DFT results

| Crystal | Symmetry | Case | Theory | Remark | Result | experimental value |
|---|---|---|---|---|---|---|
| beta-MoGe2 | I4/mmm | - | GGA-PBEsol | - | electronic DOS in a window of about ±0.2 eV centered on the Fermi energy 0.236 states/eV per atom; Fermi velocity averaged over the Fermi surface 3.984 10⁵ m/s | - |
| ZrCuAl | P63/mmc | - | GGA-PBEsol | - | V/N 16.5 Å^3/atom | - |
| Zn2PbSeS3 | Cm | fixed Zn2SnSeS3 cell | HSE | - | computed band gap 1.51 eV | - |
| AgAlO2 | P63/mmc | +2.25% [1-100] uniaxial strain, lateral dimensions fixed | PET-OMAD-S+D3(BJ) (machine-learned potential) | - | ΔE vs. the undeformed cell 4.966 meV atom⁻¹; uniaxial stress (tension positive) 6.472 GPa | - |
| Fr2WOCl5 | I4mm | +3% biaxial strain in the (001) plane, other dimensions held | r²SCAN | doubtful: two programs disagree under PBEsol | shortest bond length from W to its first coordination sphere 1.702 Å; distance from W to its farthest first-shell neighbor 1.702 Å | - |
| InSnI3 | C2/m | - | GGA-PBEsol | doubtful | average high-frequency dielectric constant 8.725; static refractive index n(0) averaged over directions 2.954 | - |
| AlBN2 | Pm | +1.5% isotropic strain within the (100) plane | PBEsol on HSE06 bands with spin–orbit coupling | doubtful | 300 K electron mobility, perpendicular to the plane of strain 84.86 cm²/Vs | - |
| NiAs-type RhBi | - | - | vdW-DF | - | V/N 23.1 Å^3/atom | volume = 20.55 Å³/atom (diffraction) |
| BSi2Bi | I-42d | - | MS2 | doubtful: it includes the strain energy of another functional's geometry | ΔEf 0.35 eV/atom | - |
| InGa3P2Sb2 | Pm | - | r²SCAN | without LO-TO splitting | maximum zone-center phonon frequency (no LO-TO splitting) 333 cm⁻¹ | - |
| Rb2InGaH4 | Amm2 | on the lattice of K2InGaH4 | GGA-PBEsol | doubtful | ε(0) 8.5 | - |
| InGa3AsSb3 | P3m1 | - | GAM | - | ΔEf -0.12 eV/atom | - |
| Pb2S3 | R-3m | - | r²SCAN+rVV10 | - | lowest ω_opt(Γ) (< 0 if imaginary) 37.13 cm⁻¹ | - |
| Zn3BiI3 | Pm | - | BEEF-vdW | - | computed band gap 0.15 eV | - |
| Ca3ZnO4 | Cmmm | - | GGA-PBEsol | - | ΔEf -2.60 eV/atom | - |
| LaAuZn2Si | Imm2 | - | HSE | doubtful: it includes the strain energy of another functional's geometry | ΔEf -0.59 eV/atom | - |
| K4Pd2TeSe3 | Cm | - | r²SCAN | doubtful | electron effective mass 0.50 m0 | - |
| MgLa2Y | P4mm | - | GGA-PBEsol | - | ΔEf -0.04 eV/atom | - |
| Zr2PdSb3 | P-4m2 | - | optB88-vdW | - | V/N 22.8 Å^3/atom | - |
| MoPdNi2Ge2 | P4mm | -0.5% uniaxial strain along [001] | r²SCAN | without LO-TO splitting | maximum zone-center phonon frequency (no LO-TO splitting) 284 cm⁻¹ | - |
| c-Zr3N4 | I-43d | +2% biaxial strain in the (001) plane, other dimensions held | HSE | - | computed band gap 1.56 eV | unstrained Zr3N4 (cubic (c-Zr3N4), I-43d): band gap = 1.6 eV |
| Pt3Te5Se | R3 | - | BEEF-vdW | - | ΔEf -0.34 eV/atom | - |
| Sn2GeSi2 | R-3m | +1.6% isotropic strain within the (0001) plane | r²SCAN | - | lattice parameter along the a axis 4.249 Å; cell parameter along the c axis 51.58 Å; D_calc 4.525 g/cm3; average nearest-neighbor distance 2.513 Å; shortest bond length from Sn to its first coordination sphere 2.595 Å; distance from Sn to its farthest first-shell neighbor 2.833 Å | - |
| CrAs2 | C2/m | - | PET-OMat-S (machine-learned potential) | - | V/N 15.4 Å^3/atom | - |
| KNa2CuO2 | I4/mmm | - | SOGGA | - | V/N 16.2 Å^3/atom | - |
| Cu2TeF6 | R-3 | - | rVV10 | - | ΔEf -1.57 eV/atom | - |
| Si4C3Ge | Pmm2 | under 12 GPa pressure | SevenNet-0 (machine-learned potential) | without LO-TO splitting | maximum zone-center phonon frequency (no LO-TO splitting) 762 cm⁻¹ | - |
| Cd3Zn2Se4Te | Cm | under 6 GPa pressure | HISS | - | computed minimum direct energy gap 2.173 eV | - |
| SnSeS4 | P2/m | under 8 GPa pressure | r²SCAN+rVV10 | - | lowest ω_opt(Γ) (< 0 if imaginary) 35.29 cm⁻¹ | - |
| Sc2InGaN4 | P4mm | - | r²SCAN | - | ΔEf -1.09 eV/atom | - |
| Ti4PtAg | P4/mmm | - | HSE | without LO-TO splitting | maximum zone-center phonon frequency (no LO-TO splitting) 337 cm⁻¹ | - |
| SrIrPdGa2 | I-4m2 | - | r²SCAN | - | ρ(300 K) 22.5 μΩ-cm | - |